{"compound": "tungsten zirconium sulfide W3ZrS8", "space_group": "P-6m2, No. 187", "method": "GFN1-xTB (tight binding)", "average volume per atom [Å3/atom]": 18.1}
{"compound": "WMoN2", "space_group": "Pnnm", "method": "DFT-PBE", "average volume per atom [Å3/atom]": 10.2}
{"compound": "Lu6ZnGeC2", "space_group": "P4/mmm, No. 123", "method": "DFT-PBEsol", "average volume per atom [Å3/atom]": 20.1}
{"compound": "rock salt calcium sulphide", "system": "at 2 gigapascals", "method": "DFT-PBEsol", "average volume per atom [Å3/atom]": 21.6, "measured": "CaS (Fm-3m) at ambient pressure: volume 23.03 Å³/atom (diffraction)"}
{"compound": "HgZnNCl", "space_group": "P3m1", "method": "PBE+D3(BJ)", "average volume per atom [Å3/atom]": 21.2}
{"compound": "half-Heusler TiPtSn", "method": "DFT-PBE", "average volume per atom [Å3/atom]": 20.1, "measured": "volume 19.48 Å³/atom (diffraction)"}
{"compound": "thallium yttrium sulfide TlYS2", "space_group": "R-3m, No. 166", "method": "RPBE", "average volume per atom [Å3/atom]": 27.6}
{"compound": "ordered Mo0.875W0.125", "space_group": "Im-3m, No. 229", "method": "SCAN", "average volume per atom [Å3/atom]": 15.6}
{"compound": "MgPr4Ni", "space_group": "F-43m", "method": "DFT-PBE", "average volume per atom [Å3/atom]": 29.5}
{"compound": "PtCuOSe", "space_group": "R3m, No. 160", "system": "biaxial ε_∥ = -1%, (10-10) plane", "method": "DFT-PBEsol", "average volume per atom [Å3/atom]": 14.0}
{"compound": "ordered Hf0.25Ti0.75Si2", "space_group": "Imm2, No. 44", "method": "MACE-MPA-0 (machine-learned potential)", "average volume per atom [Å3/atom]": 14.8}
{"compound": "indium selenide In6Se7", "space_group": "P21/m, No. 11", "method": "PET-OMAD-S (machine-learned potential)", "average volume per atom [Å3/atom]": 25.3, "measured": "In6Se7 (P21): volume 25.55 Å³/atom (diffraction)"}
{"compound": "rhombohedral perovskite lanthanum chromium oxide", "system": "+0.75% strain applied along the [0001] axis", "method": "DFT-PBEsol", "average volume per atom [Å3/atom]": 11.4, "measured": "unstrained LaCrO3 (R-3c): volume 11.79 Å³/atom (diffraction)"}
{"compound": "Hf2TiCN2", "space_group": "P-3m1, No. 164", "method": "DFT (r2SCAN)", "average volume per atom [Å3/atom]": 11.2}
{"compound": "gold copper antimonide Au3Cu3Sb2", "space_group": "Pmm2, No. 25", "method": "DFT (LDA)", "average volume per atom [Å3/atom]": 16.9}
{"compound": "PtZnSeTe", "space_group": "P4/mmm, No. 123", "method": "PET-MAD-S 1.6 (machine-learned potential)", "average volume per atom [Å3/atom]": 20.5}